ordered Ge<sub>0.5</sub>Si<sub>2</sub>Sn<sub>0.5</sub>C<sub>2</sub> (#156)
functional: RPA@r2SCAN
remark: doubtful: it includes the strain energy of another functional's geometry
formation enthalpy: 0.20 eV atom⁻¹

MgCd<sub>6</sub>O<sub>7</sub> (#44)
functional: MACE-MPA-0 (machine-learned potential)
volume per atom: 16.3 A^3/atom

CsC<sub>8</sub> (#191)
functional: r2SCAN meta-GGA
electronic density of states near the Fermi level (within about 0.2 eV): 0.208 states/eV per atom

In<sub>4</sub>NAs<sub>3</sub> (#156), external pressure of 4.5 GPa
functional: AM05
volume per atom: 23.4 A^3/atom

TiRuC (#31)
functional: r2SCAN+SOC
formation enthalpy: -0.52 eV atom⁻¹

SrMgHfPt2 (I-4m2)
functional: DFT (PBEsol)
remark: without LO-TO splitting
ω<sub>max</sub>(Γ): 297 cm⁻¹

Ru<sub>5</sub>Ni (#123)
functional: PET-OMat-S (machine-learned potential)
wavenumber of the lowest-lying optical phonon at the Brillouin zone centre (negative if imaginary): 101.5 cm⁻¹

AgAlS<sub>2</sub> (#115), external pressure of 1.5 GPa
functional: r2SCAN meta-GGA
ε(0): 7.5

ordered Sr<sub>2</sub>Mg<sub>0.5</sub>Zn<sub>0.5</sub>AlIn<sub>2</sub> (#1)
functional: DFT (PBEsol)
formation enthalpy: -0.37 eV atom⁻¹

CoPdNi<sub>4</sub> (#65)
functional: DFT (PBEsol)
polycrystalline P-wave velocity: 6.059 km s⁻¹
shear sound speed (polycrystalline): 3.255 km s⁻¹
Debye temperature Θ<sub>D</sub> from the average sound velocity: 483.9 K

CaTi<sub>2</sub>Ir<sub>2</sub> (#139), external pressure of 2.5 GPa
functional: DFT (PBEsol)
electronic density of states near the Fermi level (within about 0.2 eV): 0.803 states/eV per atom

Pt, under biaxial strain of +2.25% in the (111) plane, other dimensions fixed
functional: optB86b-vdW
electronic density of states near the Fermi level (within about 0.2 eV): 1.956 states/eV per atom
mean magnitude of the group velocity on the Fermi surface: 3.899 10⁵ m/s
unscreened plasma energy averaged over polarisation directions: 8.294 eV
intraband plasma energy for polarisation parallel to the basal plane: 8.164 eV
ħω_p,c: 8.547 eV
direction-averaged ρλ: 3.713 10⁻¹⁶ Ω m²
expt.: unstrained Pt (Fm-3m): plasma energy = 5.1 eV, plasma energy = 6.6 eV (300 K, infrared Drude fit); unstrained Pt (fcc, Fm-3m): plasma energy = 5.15 eV (optical)

Bi<sub>12</sub>SnO<sub>20</sub> (#197)
functional: r2SCAN meta-GGA
remark: without LO-TO splitting
ω<sub>max</sub>(Γ): 642 cm⁻¹

Co<sub>2</sub>ZrGe<sub>2</sub> (#139), +0.8% equibiaxial strain in (110)
functional: DFT-LDA
calculated band-gap energy: 0.00 eV

Sr<sub>2</sub>CaSnTe<sub>2</sub>Se<sub>2</sub> (#10), strained +2.4% in shear between [001] and [010]
functional: DFT (PBEsol)
mean electronic dielectric constant ε<sub>∞</sub>: 7.936
long-wavelength refractive index n<sub>∞</sub> averaged over polarisation directions: 2.817

Ca<sub>2</sub>TaO<sub>4</sub> (#139), external pressure of 2 GPa
functional: DFT (PBEsol)
volume per atom: 13.2 A^3/atom

AuPAs (#156)
functional: r2SCAN meta-GGA
electronic density of states near the Fermi level (within about 0.2 eV): 0.366 states/eV per atom

Y<sub>2</sub>Ni<sub>2</sub>Te (#187)
functional: r2SCAN meta-GGA
remark: without LO-TO splitting
ω<sub>max</sub>(Γ): 240 cm⁻¹

Ti<sub>6</sub>AgTe<sub>2</sub> (#189)
functional: HSE06 hybrid DFT
volume per atom: 18.1 A^3/atom

SrZnO<sub>2</sub> (#62), external pressure of 12 GPa
functional: r2SCAN meta-GGA
volume per atom: 12.2 A^3/atom
expt.: SrZnO2 (Pnma) at ambient pressure: volume = 13.90 Å³/atom (diffraction)

Gd<sub>2</sub>BiO<sub>2</sub> (#139), -2% equibiaxial strain in (001)
functional: BLYP+U
electronic density of states near the Fermi level (within about 0.2 eV): 0.125 states/eV per atom
spin polarization near E<sub>F</sub>: -0.96 %
highest spin moment of any atom: 6.847 μB

NiCr (#51)
functional: HSE06 hybrid DFT
wavenumber of the lowest-lying optical phonon at the Brillouin zone centre (negative if imaginary): 117.4 cm⁻¹

Pb<sub>3</sub>HgTe<sub>4</sub> (#123)
functional: DFT (PBEsol)
C33: 90.53 GPa
C44: 9.15 GPa
isotropic Poisson ratio (VRH): 0.325
polycrystalline P-wave velocity: 2.844 km s⁻¹
shear sound speed (polycrystalline): 1.450 km s⁻¹
Debye temperature Θ<sub>D</sub> from the average sound velocity: 152.4 K

HZnOF (#62), strained +3% in shear between [100] and [010]
functional: optPBE-vdW
ΔE vs. the undeformed cell: 0.798 meV per atom
τ<sub>shear</sub>: 0.852 GPa

NbCrCo (#74), external pressure of 3 GPa
functional: HSE06 hybrid DFT
volume per atom: 12.7 A^3/atom

ordered Mg<sub>0.25</sub>Cd<sub>0.25</sub>Zn<sub>0.5</sub>Se (#111)
functional: r2SCAN+D4
m<sub>e</sub>*: 0.14 mₑ

CsAgPbF<sub>6</sub> (#149)
functional: DFT (PBEsol)
formation enthalpy: -1.96 eV atom⁻¹

RbNa<sub>2</sub>SbO<sub>4</sub> (#121)
functional: mTASK
remark: doubtful
m<sub>h</sub>* (harmonic average over directions): 4.113 mₑ

SrMg<sub>3</sub>SnN<sub>4</sub> (#8)
functional: r2SCAN meta-GGA
remark: doubtful
m<sub>h</sub>* (harmonic average over directions): 1.203 mₑ

Mg<sub>2</sub>TiAl (#123), cell parameters taken from Mg<sub>2</sub>TiSn
functional: DFT (PBEsol)
calculated band-gap energy: 0.00 eV

SiPb (Iba2)
functional: HSE06 hybrid DFT
calculated band-gap energy: 0.00 eV

TiNbGe<sub>2</sub>Si<sub>2</sub> (#5)
functional: DFT (PBEsol)
compression modulus: 155 GPa